First-principles data

rock salt-type AlN:Er (4.17% of cations), zero pressure, one Al46Er2N48 SQS
functional: DFT (r2SCAN)
remark: not checked against measurements
lattice constant a: 4.087 Å

rutile TiO2, (111) film at 0% biaxial strain, space group P42/mnm, the ideal rutile cell's axes a ≤ b
functional: DFT (LDA)
remark: not checked against measurements
a: 4.552 Å
lattice constant b: 4.552 Å
lattice parameter c: 2.919 Å
V/Z: 30.24 Å3

BaPdAs2 (space group Cmcm), axes c < a < b
functional: DFT (r2SCAN)
a: 4.724 Å
lattice constant b: 17.341 Å
lattice parameter c: 4.613 Å
expt.: a = 4.678, b = 17.33, c = 4.574 Å (X-ray diffraction, on the paper's own axes)

(Ca, Zr)-codoped AlN in the rocksalt structure (25% and 25% of cation sites, respectively), zero pressure, one Al24Ca12Zr12N48 SQS
functional: DFT-PBEsol
remark: not checked against measurements
lattice constant a: 4.454 Å

Ba2Nb5O9 (space group P4/mmm, #123)
functional: DFT (r2SCAN)
a: 4.179 Å
lattice parameter c: 12.248 Å
expt.: a = 4.172, c = 12.24 Å (X-ray diffraction)

wurtzite AlN with compensating vacancies on 2.08% of the cation sites and compensating vacancies on 2.08% of the N sites, stress-free, Al47N47 cell
functional: r²SCAN+rVV10
lattice constant a: 3.115 Å
lattice constant c: 4.978 Å

Ti-doped polar orthorhombic HfO2 (Pca2₁) with Ti on 12.5% of cation sites, zero pressure, one Hf28Ti4O64 SQS
functional: r²SCAN+rVV10
remark: not checked against measurements
lattice constant a: 5.212 Å
b: 4.978 Å
lattice constant c: 5.017 Å

Zn-Si co-doped wurtzite AlN with 8.33% Zn and 8.33% Si on the cation sites, (0001) epitaxial film, -3% biaxial strain, alloy modeled by one Al40Zn4Si4N48 SQS
functional: DFT (r2SCAN)
remark: not checked against measurements
lattice constant a: 3.012 Å
lattice constant c: 5.074 Å

zinc blende AlN with Ca on 12.5% of the cation sites and Ti on 12.5% of the cation sites, stress-free, one quasi-random Al36Ca6Ti6N48 cell
functional: DFT (LDA)
remark: not checked against measurements
lattice constant a: 4.465 Å

polar Pca2₁ Hf0.5Zr0.5O2 with anion-site N at 3.12% and charge-compensating O vacancies at 1.56% of the O sites, zero pressure, one Hf16Zr16O61N2 SQS
functional: r²SCAN+rVV10
remark: not checked against measurements
lattice constant a: 5.247 Å
b: 5.042 Å
lattice constant c: 5.082 Å

rock salt-type AlN:Y (41.7% of cations), zero pressure, one Al28Y20N48 SQS
functional: DFT (LDA)
remark: not checked against measurements
lattice constant a: 4.477 Å

polar orthorhombic HfO2 (space group 29) with cation-site B at 12.5% and compensating O vacancies on 3.12% of the O sublattice, zero pressure, one Hf28B4O62 SQS
functional: DFT (LDA)
remark: not checked against measurements
lattice constant a: 5.161 Å
b: 5.035 Å
lattice constant c: 4.950 Å

polar orthorhombic HfO2 (space group 29) with cation-site Sc at 18.8% and compensating O vacancies on 4.69% of the O sublattice, zero pressure, one Hf26Sc6O61 SQS
functional: r²SCAN+rVV10
remark: not checked against measurements; the polar phase is strongly distorted; a more distorted form of the stress-free polar phase is lower
lattice constant a: 5.166 Å
b: 5.037 Å
lattice constant c: 5.062 Å

wurtzite Al0.75Sc0.25N with 8.33% Ga on the cation sublattice, (0001) epitaxial film, -1% biaxial strain, alloy modeled by one Al32Sc12Ga4N48 SQS
functional: r²SCAN+rVV10
remark: not checked against measurements
lattice constant a: 3.191 Å
lattice constant c: 5.075 Å

MgPd5P (space group P4/mmm, #123)
functional: DFT-PBEsol
a: 3.8842 Å
lattice parameter c: 6.8564 Å

CrB-type ScSi (space group Cmcm), axes c < a < b
functional: RPBE
a: 4.029 Å
lattice constant b: 9.987 Å
lattice parameter c: 3.694 Å
expt.: a = 3.988, b = 9.882, c = 3.659 Å (powder, experimental cell quoted from ICSD 42946, on the paper's own axes)

rock-salt MgO, (001) film at +2% biaxial strain, space group I4/mmm, pseudocubic axes a ≤ b
functional: DFT (LDA)
remark: not checked against measurements
a: 4.245 Å
lattice constant b: 4.245 Å
lattice parameter c: 4.116 Å
V/Z: 18.54 Å3

anatase TiO2 with 1 In for Ti and 1 P for Ti in 8 formula units, lowest arrangement found, stress-free, space group Cm, the ideal anatase cell's axes a ≤ b
functional: r²SCAN+rVV10
remark: not checked against measurements
a: 3.640 Å
lattice constant b: 3.772 Å
lattice parameter c: 9.992 Å
V/Z: 34.30 Å3

Ni2VAl (space group Fm-3m)
functional: DFT (r2SCAN)
remark: the lattice has imaginary phonons at 295 K in one or more functionals
a: 5.748 Å
expt.: a = 5.803 Å (experimental value quoted from da Rocha et al.)

LuNiP (space group P63/mmc, #194)
functional: DFT (r2SCAN)
a: 3.828 Å
lattice parameter c: 15.014 Å

polar Pca2₁ Hf0.5Zr0.5O2 with cation-site fractions of 3.12% La and 3.12% Ta, zero pressure, one Hf15Zr15LaTaO64 SQS
functional: DFT-PBEsol
remark: not checked against measurements
lattice constant a: 5.255 Å
b: 5.052 Å
lattice constant c: 5.073 Å

wurtzite ZnO with 16.7% Mg on the cation sublattice, (0001) epitaxial film, -3% biaxial strain, alloy modeled by one Zn40Mg8O48 SQS
functional: r²SCAN+rVV10
remark: not checked against measurements
lattice constant a: 3.135 Å
lattice constant c: 5.336 Å

layered hexagonal AlN alloyed with Mg and Ti (8.33% and 8.33% of the cation sublattice, respectively), flat layers imposed, epitaxial constraint: wurtzite-phase (0001), biaxial strain -3%, single quasirandom configuration, Al40Mg4Ti4N48
functional: DFT-PBEsol
remark: not checked against measurements
lattice constant a: 3.061 Å
lattice constant c: 4.572 Å

TiO2/HfO2 superlattice (rutile phase, (110) stacking), alternating 3 and 1 cation layers, stress-free, space group Pm, axes of the ideal rutile cell with a ≤ b
functional: r²SCAN+rVV10
remark: not checked against measurements; the rutile cell can't hold a distortion that may lower it
a: 4.668 Å
lattice constant b: 4.668 Å
lattice parameter c: 3.035 Å
V/Z: 33.05 Å3
maximum absolute deviation of the lattice angles α, β, γ from 90°: 1.2 °

GaN:B (16.7 cat%), layered hexagonal structure with the layers fixed flat, epitaxial constraint: wurtzite-phase (0001), biaxial strain +2%, single quasirandom configuration, Ga40B8N48
functional: r²SCAN+rVV10
remark: not checked against measurements
lattice constant a: 3.132 Å
lattice constant c: 5.115 Å

BaAu2 (space group P6/mmm)
functional: DFT-PBEsol
a: 4.783 Å
lattice parameter c: 4.110 Å
expt.: a = 4.804, c = 4.119 Å (diffraction)

wurtzite Zn0.67Mg0.33O with Y on 12.5% of the cation sites and compensating vacancies on 6.25% of the cation sites, stress-free, one quasi-random Zn23Mg16Y6O48 cell
functional: DFT-PBEsol
remark: not checked against measurements
lattice constant a: 3.344 Å
lattice constant c: 5.008 Å

wurtzite ZnO with 25% Cd on the cation sublattice, zero pressure, one Zn36Cd12O48 SQS
functional: DFT (LDA)
remark: not checked against measurements
lattice constant a: 3.278 Å
lattice constant c: 5.262 Å

polar orthorhombic Hf0.5Zr0.5O2 (space group 29) with cation-site Er at 6.25% and compensating O vacancies on 1.56% of the O sublattice, (001) epitaxial film, 0% biaxial strain, alloy modeled by one Hf15Zr15Er2O63 SQS
functional: r²SCAN+rVV10
remark: not checked against measurements
lattice constant a: 5.261 Å
b: 5.054 Å
lattice constant c: 5.090 Å

zinc blende AlN co-doped with 4.17% Ca and 4.17% Si on the cation sites, zero pressure, one Al44Ca2Si2N48 SQS
functional: DFT-PBEsol
remark: not checked against measurements
lattice constant a: 4.401 Å

polar orthorhombic HfO2 (space group 29) with cation-site Sr at 6.25% and compensating O vacancies on 3.12% of the O sublattice, (001) epitaxial film, 0% biaxial strain, alloy modeled by one Hf30Sr2O62 SQS
functional: DFT-PBEsol
remark: not checked against measurements
lattice constant a: 5.254 Å
b: 5.023 Å
lattice constant c: 5.093 Å

Al0.75Sc0.25N:Ga (33.3 cat%), layered hexagonal structure with the layers fixed flat, zero pressure, one Al20Ga16Sc12N48 SQS
functional: DFT-PBEsol
lattice constant a: 3.410 Å
lattice constant c: 4.379 Å